Q: What does r2SCAN meta-GGA give for ZnSe (Fm-3m) (at 8 GPa)?
A: The volume is 17.3 Å³/atom.
Measurements on ZnSe (F-43m) at ambient pressure find a volume of 22.76 Å³/atom (diffraction).

Task: estimate the r2SCAN meta-GGA result for TaCo5Al4 (P4/mmm).
Answer: lattice constant a 2.795 Å, lattice constant c 15.04 Å, density 8.246 g/cm³ and mean distance to the nearest neighbour 2.455 Å

Q: What does r2SCAN meta-GGA give for L12 PtNi3 (Pm-3m) (+1% biaxial strain in the (111) plane)?
A: The magnetic moment is 0.71 μB/atom.
Experimentally, unstrained PtNi3 (Cu3Au type (L1_2), ordered, Pm-3m) has a saturation moment per atom of 0.38 μB (annealed, ordered; extrapolated to 0 K).

Q: What does DFT (PBEsol) give for Co5Si (Cmmm) (no spin)?
A: The lattice constant a is 3.430 Å, the lattice constant b is 10.25 Å, the lattice constant c is 3.417 Å, the density is 8.923 g/cm³ and the mean distance to the nearest neighbour is 2.404 Å.

Q: What does HSE06 hybrid DFT give for Co3Ag6Sn2Bi (P3m1) (remark: doubtful)?
A: The volume is 18.7 Å³/atom.

Q: What does HSE06 hybrid DFT give for HfZrAg (I4mm)?
A: The calculated band gap is 0.00 eV.

Task: estimate the DFT (PBEsol) result for SnGe3S4 (Pmmm) (at 1 GPa).
Answer: volume 19.9 Å³/atom

Q: What does MACE-MPA-0 (machine-learned potential) give for ScPt5Sb (P4/mmm)?
A: The volume is 17.7 Å³/atom.

Q: What does DFT (PBEsol) give for InBiSe2 (Cm)?
A: The energy relative to the R3m order with 40% unlike pairs is -23.18 meV/atom.

Task: estimate the DFT (PBEsol) result for ZrNiGe (P4/nmm) (at 15 GPa).
Answer: calculated band gap 0.00 eV

Task: estimate the OFR2 result for delta′-Ti2N (I41/amd) (+1.2% uniaxial strain along [001]).
Answer: density of states within about 0.2 eV of the Fermi level 0.419 states/eV per atom, energy relative to the unstrained cell 1.353 meV/atom and uniaxial stress, positive in tension 3.245 GPa

Task: estimate the rVV10 result for C4H5NO4Se (P-1).
Answer: bulk modulus 13 GPa

Q: What does DFT (PBEsol) give for CeAs5 (P21/m)?
A: The magnetic moment is 0.07 μB/atom.

Q: What does DFT (PBEsol) give for Ti2CrN3 (I4/mmm)?
A: The bulk modulus is 289 GPa.

Q: What does HSE03 give for CoFe5 (Amm2) (on the lattice of CoNi5)?
A: The magnetic moment is 2.68 μB/atom.

Q: What does N12 give for VMnIrAu (Pmmm) (remark: doubtful)?
A: The density of states within about 0.2 eV of the Fermi level is 0.580 states/eV per atom, the mean Fermi velocity is 3.364 10⁵ m/s, the spin polarisation near the Fermi level is -53.35 % and the largest spin moment on one atom is 2.806 μB.

Q: What does DFT (PBEsol) give for Cs4Mg2SnSi (Amm2)?
A: The formation energy is -0.07 eV/atom.

Task: estimate the r2SCAN meta-GGA result for LaLuO3 (P3m1).
Answer: hole mass (harmonic mean over directions) 1.230 m_e

Task: estimate the DFT (PBEsol) result for 36H-SiC (P3m1) (+1% biaxial strain in the (0001) plane).
Answer: energy relative to the unstrained cell 3.762 meV/atom and mean in-plane stress, positive in tension 5.722 GPa

Q: What does HSE06 hybrid DFT give for NbWCu2Al4 (C222) (C222 order) (remark: doubtful: it includes the strain energy of another functional's geometry)?
A: The formation energy is -0.10 eV/atom.

Task: estimate the SevenNet-l3i5 (machine-learned potential) result for Mg2SeS (P-4m2) (-2% uniaxial strain along [100]).
Answer: energy relative to the unstrained cell 1.580 meV/atom and uniaxial stress, positive in tension -1.016 GPa

Task: estimate the r2SCAN meta-GGA result for HfC (Fm-3m) (on the lattice of TiC).
Answer: mean distance to the nearest neighbour 2.166 Å and mean distance from the Hf site to its 6 nearest neighbours 2.166 Å

Q: What does PET-OMAD-S (machine-learned potential) give for In8AsP3Sb4 (C2) (remark: without LO-TO splitting)?
A: The highest zone-center phonon is 306 cm-1.

Q: What does MACE-MPA-0 (machine-learned potential) give for Co5Pd (P-3m1)?
A: The volume is 11.8 Å³/atom.

Q: What does PET-MAD-S 1.6 (machine-learned potential) give for La4PtSeS2 (Imma) (Imma order with 62% unlike pairs)?
A: The shear modulus (Hill average) is 36.17 GPa, the Young's modulus (Hill average) is 93.30 GPa, the highest zone-centre vibration of the computed cell is 229.2 cm⁻¹, the energy relative to the P2/m order is 6.162 meV/atom, the Poisson's ratio (Hill average) is 0.290 and the longitudinal speed of sound in a polycrystal is 4.210 km/s.

Task: estimate the HSE06 hybrid DFT result for PtPdGeSi (P4mm).
Answer: formation energy -0.57 eV/atom

Q: What does DFT (PBEsol) give for Cd3SnSSe3 (Cm)?
A: The volume is 22.6 Å³/atom.

Q: What does PBEsol+DMFT give for NbPd2 (Immm) (+1% uniaxial strain along [100])?
A: The calculated band gap is 0.00 eV.

Q: What does DFT (PBEsol) give for Mg2CdZn2Se5 (I-4m2)?
A: The electron effective mass is 0.12 m_e.

Task: estimate the MACE-MPA-0 (machine-learned potential) result for Hf3RuRh2 (P4/mmm).
Answer: bulk modulus 169 GPa

Q: What does DFT (PBEsol) give for MnAgGa2Te4 (I-42m)?
A: The formation energy is -0.11 eV/atom.

Task: estimate the r2SCAN meta-GGA result for a sheet of HfSn2S6.
Answer: electron effective mass 0.65 m_e